DFT results

Q: What does linear response in r²SCAN give for BMoTi in Cmcm?
A: The electron-phonon mass enhancement parameter λ is 0.29.

Q: What does strained cells' levels (r²SCAN, without spin-orbit coupling) give for Ca3F2Sn in Cmcm?
A: The electron DP constant is 1.4 eV.

Q: What does HSE06 with spin-orbit coupling give for BaCa2Sb2 in P-3m1?
A: The HSE06 direct–fundamental gap difference including SOC is 0.49 eV and the spin–orbit lowering of the HSE06 gap E_g is 0.11 eV.

Task: estimate the HSE result for K2BeO2 in P21/c.
Answer: computed VBM–CBM gap 4.66 eV

Q: What does r²SCAN give for CuPdS3Sb in P212121?
A: The compression modulus is 55 GPa.

Q: What does r²SCAN+rVV10 give for a (001)-oriented AgAs2Ga3Te2 surface in P-4m2 (remark: may be polar)?
A: The E_surf is 0.96 J/m2.

Q: What does r²SCAN give for La3Te in Pnma?
A: The volume per atom is 34.3 A^3/atom.

Q: What does r²SCAN give for Gd2O7Ti2 in Fd-3m?
A: The magnetization M is 0.00 μB/atom.

Q: What does Meep, on r²SCAN give for Bi2Hf6Ru in P-62m?
A: The extinction ratio of the wire-grid polariser at a wavelength of 365 nm is 31.4 dB and the pass-axis transmittance of the wire grid at 365 nm is 65 %.

Q: What does r²SCAN give for a (01-12)-oriented OZr2 surface in P-3m1?
A: The E_surf is 1.69 J/m2.

Task: estimate the isotropic Eliashberg theory in r²SCAN result for CN3Zr4 in R-3m.
Answer: T_c (iso. Eliashberg, r2SCAN) 7.8 K

Task: estimate the r²SCAN+rVV10 result for Ag3BO3 in R-3c.
Answer: volume per atom 13.2 A^3/atom
Measurements on it find a volume of 13.59 Å³/atom (diffraction).

Q: What does HSE give for SSc2Si in Cmcm (remark: without scattering by electrons; metallic, and in good metals electrons carry most of the heat; the lattice part leaves out scattering by electrons, so may be too high)?
A: The electronic thermal conductivity at 300 K from the Wiedemann–Franz law (r2SCAN) is 19.00 W/(m·K), the a-axis lattice thermal conductivity at 300 K (BTE, HSE06) is 19.55 W/(m·K), the b-axis lattice thermal conductivity at 300 K (HSE06, phonon BTE) is 8.94 W/(m·K), the c-axis κ_l at T = 300 K obtained by solving the BTE at the HSE06 level is 21.34 W/(m·K), the isotopically pure mean κ_L at 300 K (HSE06, BTE) is 16.82 W/(m·K) and the lattice thermal conductivity (LTC) along the highest-LTC direction, HSE06-BTE, 300 K is 21.34 W/(m·K).

Q: What does phonons at Γ and the response to a field (r²SCAN+rVV10) give for Rb2Te2 in P-62m?
A: The total (electronic + ionic) dielectric constant passed to AMSET is 5.8 and the polar phonon effective energy ħω_eff is 13 meV.

Q: What does Slack's formula on r²SCAN's elastic constants give for MgO5Zn4 in P3m1?
A: The lattice thermal conductivity at 300 K from the Slack model is 1.8 W/(m·K).

Q: What does r²SCAN+rVV10 give for defect chalcopyrite In2Se4Zn?
A: The r2SCAN Boltzmann-transport lattice thermal conductivity κ_l along the best-conducting direction at 300 K is 5.14 W/(m·K).